DFT results

A tantalum atom occupying a vanadium lattice site in Rb2VAs2 (Ibam) (1 in 6) was studied in DFT-r2SCAN, where its lattice parameter along the a axis equals 7.528 Å, its b-axis lattice constant equals 13.94 Å, its c lattice constant equals 6.330 Å, its avg. dopant–NN distance (4 neighbors) equals 2.480 Å and its relative change in mean atomic volume equals 1.134 %.

Within DFT-r2SCAN, a rhenium atom occupying a magnesium lattice site in chalcopyrite MgSiAs2 (1 in 16) is found to have a lattice parameter along the a axis of 5.881 Å, a c lattice constant of 10.78 Å, an avg. dopant–NN distance (4 neighbors) of 2.423 Å and a relative change in mean atomic volume of -0.361 %.

A mercury atom occupying a thallium lattice site in a sheet of CaTlI3 (1 in 6) was studied in DFT-HSE06, where its lattice parameter along the a axis equals 4.585 Å, its b-axis lattice constant equals 12.88 Å, its thickness t measured between outermost atomic centres equals 4.442 Å, its avg. dopant–NN distance (5 neighbors) equals 3.383 Å and its per-atom area change ΔA/A0 equals -0.396 %.

Within DFT-r2SCAN, BaZnTe2O7 (Ama2) is found to have a lattice parameter along the a axis of 5.560 Å, a b-axis lattice constant of 15.40 Å and a c lattice constant of 7.322 Å. Experiment gives it a = 5.55, b = 15.316, c = 7.31 Å (296 K, diffraction, on the paper's own axes).

A cadmium atom occupying a tellurium lattice site (4-fold site) in Ga2Te5 (I4/m) (1 in 20) was studied in DFT-r2SCAN, where its lattice parameter along the a axis equals 8.173 Å, its c lattice constant equals 6.896 Å, its avg. dopant–NN distance (4 neighbors) equals 2.986 Å and its relative change in mean atomic volume equals 0.190 %.

Zn substituting for Cd (site 1 of 3) in Cd6S5Se (P-4m2) (1 in 12) was studied in DFT-r2SCAN, where its lattice parameter along the a axis equals 4.161 Å, its c lattice constant equals 17.64 Å, its avg. dopant–NN distance (4 neighbors) equals 2.360 Å and its relative change in mean atomic volume equals -2.135 %.

Within DFT-r2SCAN, a rhenium atom occupying a chromium lattice site in C11b Cr2Al (I4/mmm) (1 in 18) is found to have a lattice parameter along the a axis of 2.938 Å, a c lattice constant of 8.672 Å, an avg. dopant–NN distance (4 neighbors) of 2.443 Å and a relative change in mean atomic volume of 1.041 %.

Within DFT-r2SCAN, fluorite-type PtGa2 (Fm-3m) is found to have a lattice parameter along the a axis of 5.932 Å, a density ρ of 10.65 g cm⁻³, a mean nearest-neighbour distance of 2.569 Å and a mean separation ⟨d⟩ between gallium and its 4 closest neighbors of 2.569 Å. Experiment gives PtGa2 (Fm-3m) a = 5.911 Å (fluorite).

Within DFT-r2SCAN, Mn2Ga3 (P4/m) is found to have a lattice parameter along the a axis of 6.094 Å, a c lattice constant of 3.843 Å, a density ρ of 7.424 g cm⁻³, a mean nearest-neighbour distance of 2.611 Å and a shortest interatomic contact of 2.605 Å.

Within DFT-r2SCAN, Ta2Mo9 (P-1) is found to have a lattice parameter along the a axis of 3.175 Å, a b-axis lattice constant of 7.097 Å and a c lattice constant of 8.247 Å.

Sr2Ir2GaGe (P4mm) was studied in DFT-r2SCAN, where its lattice parameter along the a axis equals 4.298 Å and its c lattice constant equals 7.573 Å.

TiSn3S5Se3 (Pm) was studied in r2SCAN+D3(BJ), where its lattice parameter along the a axis equals 6.407 Å, its b-axis lattice constant equals 3.662 Å, its c lattice constant equals 11.99 Å and its conventional unit-cell parameter β equals 91.14 °.

Within DFT-r2SCAN, Te substituting for P in Sr4PSe2 (Cmcm) (1 in 6) is found to have a lattice parameter along the a axis of 4.377 Å, a b-axis lattice constant of 14.39 Å, a c lattice constant of 14.76 Å, an avg. dopant–NN distance (6 neighbors) of 3.361 Å and a relative change in mean atomic volume of 1.366 %.

Within DFT-PBEsol, Ag substituting for Pb in Cs2PbCrCl6 (I4/m) (1 in 4) is found to have a lattice parameter along the a axis of 7.385 Å, a c lattice constant of 10.38 Å, an avg. dopant–NN distance (6 neighbors) of 2.763 Å and a relative change in mean atomic volume of -2.897 %.

Within DFT-r2SCAN, an iron atom occupying a cobalt lattice site (site 1 of 2) in MoCo3 (I4/mmm) (4.17% Fe) is found to have a lattice parameter along the a axis of 3.609 Å, a c lattice constant of 7.073 Å, an avg. dopant–NN distance (12 neighbors) of 2.553 Å and a relative change in mean atomic volume of 0.384 %.

Within DFT-r2SCAN, an arsenic atom occupying a tellurium lattice site (site 1 of 3) in Cd4Hg4S5Te3 (Pm) (1 in 6) is found to have a lattice parameter along the a axis of 7.453 Å, a b-axis lattice constant of 4.304 Å, a c lattice constant of 14.49 Å, an avg. dopant–NN distance (4 neighbors) of 2.581 Å and a relative change in mean atomic volume of -1.804 %.

Ti2CoAl (Cm) was studied in DFT-PBEsol, where its lattice parameter along the a axis equals 4.931 Å, its b-axis lattice constant equals 2.846 Å and its c lattice constant equals 8.466 Å.

Within DFT-r2SCAN, a carbon atom occupying a nitrogen lattice site (site 7 of 8) in In5Ga3N8 (Pm) (1 in 16) is found to have a lattice parameter along the a axis of 5.920 Å, a b-axis lattice constant of 3.392 Å, a c lattice constant of 11.14 Å, an avg. dopant–NN distance (4 neighbors) of 2.102 Å and a relative change in mean atomic volume of 0.545 %.

Zn substituting for Ni (site 1 of 6) in Ni6Cu7Al (Amm2) (8.33% Zn) was studied in DFT-r2SCAN, where its lattice parameter along the a axis equals 4.120 Å, its b-axis lattice constant equals 2.544 Å, its c lattice constant equals 30.06 Å, its avg. dopant–NN distance (12 neighbors) equals 2.547 Å and its relative change in mean atomic volume equals 1.075 %.

Within DFT-r2SCAN, wurtzite-stannite Ag2HgSnSe4 is found to have a lattice parameter along the a axis of 8.459 Å, a b-axis lattice constant of 7.506 Å and a c lattice constant of 7.105 Å. In the lab, Ag2HgSnSe4 (Pmn21) shows a = 8.461, b = 7.34, c = 6.99 Å (diffraction, on the paper's own axes).

An antimony atom occupying a selenium lattice site in a sheet of Sn2S3Se (1 in 6) was studied in DFT-r2SCAN, where its lattice parameter along the a axis equals 7.440 Å, its b-axis lattice constant equals 12.87 Å, its thickness t measured between outermost atomic centres equals 3.616 Å, its avg. dopant–NN distance (3 neighbors) equals 2.957 Å and its per-atom area change ΔA/A0 equals 0.354 %.

A gold atom occupying a silver lattice site in Ti2AgAl3 (C2/m) (1 in 6) was studied in DFT-r2SCAN, where its lattice parameter along the a axis equals 3.947 Å, its b-axis lattice constant equals 12.42 Å, its c lattice constant equals 3.921 Å, its avg. dopant–NN distance (12 neighbors) equals 2.834 Å and its relative change in mean atomic volume equals -0.152 %.

Within r2SCAN+rVV10, ZrTiTe4 (P2/m) is found to have a lattice parameter along the a axis of 6.647 Å, a b-axis lattice constant of 3.892 Å and a c lattice constant of 6.751 Å. Measurements on ZrTiTe4 (P2/m) find c = 6.55 Å (X-ray diffraction, on the paper's own axes).

WPd2 (Immm) was studied in DFT-r2SCAN, where its lattice parameter along the a axis equals 2.753 Å, its b-axis lattice constant equals 3.938 Å, its c lattice constant equals 8.206 Å, its density ρ equals 14.81 g cm⁻³, its mean nearest-neighbour distance equals 2.723 Å and its shortest interatomic contact equals 2.710 Å.